Computed values

| Crystal | Space group | System | Method | Volume per atom [Å³ per atom] | measured |
|---|---|---|---|---|---|
| Ba₄N₂HI | R-3m, no. 166 | - | DFT-LDA | 26 | - |
| gallium(III) telluride | Imm2, no. 44 | - | PET-OMAD-S (machine-learned potential) | 30 | - |
| NiCuZnAl | Cmm2 | - | SG4 | 12 | - |
| TiAl₆ | C2/m, no. 12 | - | MACE-MPA-0 (machine-learned potential) | 16 | - |
| ordered Sn₀.₂₅Ge₀.₁₂₅Si₀.₆₂₅ | P-42m, no. 111 | - | DFT (PBEsol) | 24 | - |
| chalcopyrite copper indium sulfide | I-42d, no. 122 | - | vdW-DF-cx | 21 | volume 21.22 Å³/atom (diffraction) |
| Cs₂PtSTe | Imm2, no. 44 | - | HSE06 hybrid DFT | 34 | - |
| Ti4PAsBiSb | P2/m | +3% biaxial strain in the (001) plane | r2SCAN meta-GGA | 20 | - |
| AgGaSeTe | Cc, no. 9 | at p = 1.5 GPa | MACE-MPA-0 (machine-learned potential) | 28 | - |
| Mg₂PtAg | Fm-3m, no. 225 | - | SCAN | 16 | - |
| KHg₂AlS₄ | I222, no. 23 | - | r2SCAN meta-GGA | 26 | - |
| Sn7Se4Te3 | R3m | - | DFT (PBEsol) | 28 | - |
| ScMoV₄ | F-43m, no. 216 | - | PET-OMAD-S (machine-learned potential) | 15 | - |
| fluorite-type PtSn₂ | - | under biaxial strain of -2.4% in the (110) plane | HSE06 hybrid DFT | 22 | unstrained PtSn2 (Fm-3m): volume 22.25 Å³/atom (diffraction) |
| Hf4AlPC2 | P-6m2 | - | AM05 | 15 | - |
| Nb₅Fe | P4/mmm, no. 123 | under biaxial strain of -0.8% in the (001) plane | HSE06 hybrid DFT | 17 | - |